{"compound": "orthorhombic Cu₂GeSe₃ (100) surface", "space_group": "No. 36", "system": "5.8 Å thick film", "method": "HSE06", "electron affinity (EA) [eV]": 4.07}
{"compound": "tetragonal MgZn₂S₃ (100) surface", "space_group": "No. 119", "system": "7.7 Å thick film", "method": "AM05", "electron affinity (EA) [eV]": 3.17}
{"compound": "monoclinic MnGa₂O₄ (110) surface", "space_group": "No. 12", "system": "5.7 Å thick film", "method": "HSE06", "remark": "not the ground state", "electron affinity (EA) [eV]": 3.44}
{"compound": "orthorhombic SiP2", "space_group": "Pnma", "system": "sheet, 3 layers", "method": "EV93", "electron affinity (EA) [eV]": 3.81}
{"compound": "tetragonal Na₄SnSe₄ (001) surface", "space_group": "No. 114", "system": "7.3 Å thick film", "method": "HSE06", "electron affinity (EA) [eV]": 3.66}
{"compound": "cubic CeO₂ (111) surface", "system": "12.5 Å thick film", "method": "HSE06", "electron affinity (EA) [eV]": 3.66, "expt.": "CeO2 (Fm-3m): electron affinity = 4 eV (from conduction band minimum versus vacuum)"}
{"compound": "orthorhombic CuInTe₂ (100) surface", "space_group": "No. 31", "system": "6.6 Å thick film", "method": "LDA", "electron affinity (EA) [eV]": 4.39}
{"compound": "double perovskite La₂NiRuO₆ (010) surface", "system": "11.3 Å thick film", "method": "r2SCAN+rVV10", "electron affinity (EA) [eV]": 4.13}
{"compound": "rhombohedral ZrSe₂", "space_group": "No. 166", "system": "freestanding sheet, 1 layer thick", "method": "vdW-DF-cx", "electron affinity (EA) [eV]": 5.14, "expt.": "ZrSe2 (P-3m1): electron affinity = 5.02 eV ((001) face, photoemission threshold minus known band gap)"}
{"compound": "trigonal Cs₂LaAgI₆ (101̄0) surface", "space_group": "No. 164", "system": "7.2 Å thick film", "method": "PBEsol", "electron affinity (EA) [eV]": 2.45}
{"compound": "orthorhombic Ag₂CdSiS₂Se₂ (110) surface", "space_group": "No. 42", "system": "14.1 Å thick film", "method": "PBEsol", "electron affinity (EA) [eV]": 5.12}
{"compound": "tetragonal Zn₂SiO₄ (101) surface", "space_group": "No. 121", "system": "12.1 Å thick film", "method": "SCAN", "electron affinity (EA) [eV]": 4.13}
{"compound": "trigonal CsCrVCl₆ (112̄0) surface", "space_group": "No. 149", "system": "12.4 Å thick film", "method": "PBEsol", "electron affinity (EA) [eV]": 4.63}
{"compound": "hexagonal FrLuS₂ (112̄0) surface", "space_group": "No. 194", "system": "9.9 Å thick film", "method": "PBEsol", "electron affinity (EA) [eV]": 1.92}
{"compound": "hexagonal MgCN₂ (112̄0) surface", "space_group": "No. 194", "system": "8.1 Å thick film", "method": "vdW-DF-cx", "electron affinity (EA) [eV]": 2.26}
{"compound": "orthorhombic BaZnO₂ (010) surface", "space_group": "No. 33", "system": "7.3 Å thick film", "method": "r²SCAN", "electron affinity (EA) [eV]": 1.61}